Calculated properties

PBE+D3(BJ) predicts that HfTiSe4 (C2/m) (-2.25% biaxial strain in the (001) plane) has a distance from Hf to its farthest first-shell neighbor of 2.640 Å and a (001) out-of-plane strain of 1.540 %.
As measured, unstrained GaAs (F-43m) has a volume of 22.59 Å³/atom (diffraction). PBEsol+D3 predicts that wurtzite GaAs (P63mc) (-1.5% biaxial strain in the (0001) plane) has an average volume per atom of 22.1 Å³ per atom.
r²SCAN predicts that monoclinic Co2InSb (P2_1, monoclinic) (+0.75% uniaxial strain along [001]) has an average volume per atom of 15.4 Å³ per atom.
rev-vdW-DF2 gives trigonal MoSn2S2Se4 (P-3m1, trigonal) (at 1.5 GPa) a volumetric strain of -3.894 %.
PBE+D3(BJ) predicts that hexagonal YVSe4 (P-6m2, hexagonal) has an average volume per atom of 22.8 Å³ per atom.
PBE+U gives orthorhombic MnGaB3O7 (Cmme, orthorhombic) an E_f of -2.53 eV per atom.
r²SCAN predicts that rhombohedral MgSiN2 (R3m, rhombohedral) has an average volume per atom of 10.8 Å³ per atom.
PET-OMat-S (machine-learned potential) gives cubic YSe (Fm-3m, cubic) (on the lattice of YS) a shear modulus (VRH average) of 29.12 GPa, a modulus of elasticity (Hill average) of 81.38 GPa, an elastic tensor component C11 of 322.3 GPa, an elastic tensor component C12 of 36.94 GPa and an elastic tensor component C44 of 0.52 GPa.
SevenNet-l3i5 (machine-learned potential) gives Ni2Cu3Al5 (P4/mmm) (remark: doubtful: it relaxed to a cell whose proportions differ from the given one's by over 8%) an average volume per atom of 12.9 Å³ per atom.
PET-OMat-S (machine-learned potential) gives TaNbSe8 (P422) a bulk modulus B of 51 GPa.
PBEsol+U gives cubic Pb2SnTiO6 (Fm-3m, cubic) (-2.25% biaxial strain in the (001) plane) an average volume per atom of 12.5 Å³ per atom.
PET-OMat-S (machine-learned potential) gives rhombohedral HgZnSTe (R3m, rhombohedral) a min. optical phonon freq. at Γ (imag. as negative) of 33.42 cm-1.
CHGNet 0.3.0 (machine-learned potential) gives an atomically thin sheet of MoSe2 a mean 2D Young's modulus of 82.38 N/m.
SevenNet-0 (machine-learned potential) predicts that orthorhombic Li2TaNbO6 (Amm2, orthorhombic) has an average volume per atom of 14.7 Å³ per atom.
GGA-PBE predicts that monoclinic SnSi2O6 (C2, monoclinic) has an a of 9.363 Å, a lattice constant b of 4.963 Å, a c-axis length of 5.766 Å, a mass density of 3.358 g/cc, a mean nearest-neighbour distance of 1.669 Å and a β angle of the conventional unit cell of 90.73 deg.
optB88-vdW predicts that orthorhombic ZrTiN2I2 (Pmm2, orthorhombic) (-2.4% uniaxial strain along [100]) has a calculated Eg of 0.31 eV.
As measured, Nb2O5 (P2/m) has a formation enthalpy of -454 kcal/mol, or -2.812 eV/atom (high-temperature form, 298 K). MACE-MPA-0 (machine-learned potential) gives monoclinic Nb2O5 (P2/m, monoclinic) (remark: doubtful) an E_f of -2.72 eV per atom.
MACE-MPA-0+D3(BJ) (machine-learned potential) predicts that monoclinic B3N2P (Cm, monoclinic) (remark: doubtful: it relaxed to a cell whose proportions differ from the given one's by over 8%; without LO-TO splitting) has a highest optical phonon frequency at Γ of 836 cm-1.
GGA-PBE gives trigonal SrInAs (P3m1, trigonal) an E_f of -0.76 eV per atom.
GGA-PBEsol predicts that SrSnHf2O6 (P4/mmm) (remark: doubtful) has a harmonic average of the effective mass of holes over crystal directions of 1.465 m0.
vdW-DF2 gives TiSn3Se8 (P2/m) (remark: doubtful: it relaxed to a cell whose proportions differ from the given one's by over 8%) a density of states within about 0.4 eV of the Fermi energy of 0.607 states/eV per atom.
As measured, SiO2 (phase not stated) has a band gap of 9.0 eV (indirect). r²SCAN predicts that alpha-cristobalite SiO2 has a calculated Eg of 6.33 eV.
MACE-MPA-0 (machine-learned potential) gives monoclinic Ga4SnO8 (C2/m, monoclinic) a bulk modulus B of 137 GPa.
DFT-LDA gives hexagonal ZrNbN2 (P-6m2, hexagonal) (+4.5% uniaxial strain along [11-20]) an average volume per atom of 11.1 Å³ per atom.
PET-OMat-S (machine-learned potential) gives trigonal Al3P2As (P3m1, trigonal) (+1.12% shear strain between [11-20] and [1-100]) a strain energy per atom of 0.453 meV atom⁻¹ and a shear component of the stress tensor of 0.565 GPa.
r²SCAN gives cubic Mo (Im-3m, cubic) a density of states within about 0.2 eV of the Fermi energy of 0.566 states/eV per atom and a mean magnitude of the group velocity on the Fermi surface of 8.262 10⁵ m/s.
rev-vdW-DF2 gives Mo2SSe2Te (P3m1) (P3m1 order with 27% unlike pairs) an E − E(P3m1 order, 8% unlike pairs) of 2.533 meV atom⁻¹.
RPBE predicts that an atomically thin sheet of PbSnS2 (remark: doubtful) has a valence band maximum below the vacuum level of 4.81 eV.
GGA-PBE gives tetragonal Ca6PAsCl6 (P4/mmm, tetragonal) a bulk modulus B of 39 GPa.
DFT-LDA gives rhombohedral InGaAl2O6 (R3, rhombohedral) a calculated Eg of 3.11 eV.
GGA-PBE predicts that hexagonal CsMgCl3 (P63/mmc) (+1% biaxial strain in the (0001) plane, other dimensions held) has a min. optical phonon freq. at Γ (imag. as negative) of 26.85 cm-1 and a ⟨ε∞⟩ of 2.589.
PET-OMat-S (machine-learned potential) gives orthorhombic RuCoNi3Al5 (Amm2, orthorhombic) (-1.5% uniaxial strain along [010]) an average volume per atom of 12.2 Å³ per atom.